compound; symmetry; system; method; remark; result; expt.
Hf₃Se₅S; -; substitutional As impurity at the S site in a sheet, 1 out of 4; optB88-vdW; -; "computed widest gap near the Fermi level 0.641 eV; computed gap between filled and empty levels 0.000 eV"; -
hexagonal diamond Si; P6₃/mmc; substitutional Ge, -1.5% (0001) epitaxial strain, dopant fraction 1/36; HSE06; -; "computed widest gap near the Fermi level 0.985 eV; computed gap between filled and empty levels 0.985 eV"; undoped Si (4-layer polytype, P63/mmc): band gap = 1.2 eV (optical transmission)
ZnSiN2; R3m; C substituting for N (next to 1 Si), under -1.2% of biaxial strain in the (0001) plane (on the ordered crystal's own axes), 12.5% C; r2SCANh; doubtful: the moment doesn't fit the electron count, so bands are partly filled on this k-mesh; "computed widest gap near the Fermi level 0.287 eV; computed gap between filled and empty levels 0.000 eV; net spin moment of the cell 0.778 μB; largest spin moment on one atom 0.245 μB"; -
Rb₂GeSe₃; C2/m; -; r2SCAN; -; "computed widest gap near the Fermi level 1.774 eV; computed gap between filled and empty levels 1.774 eV"; -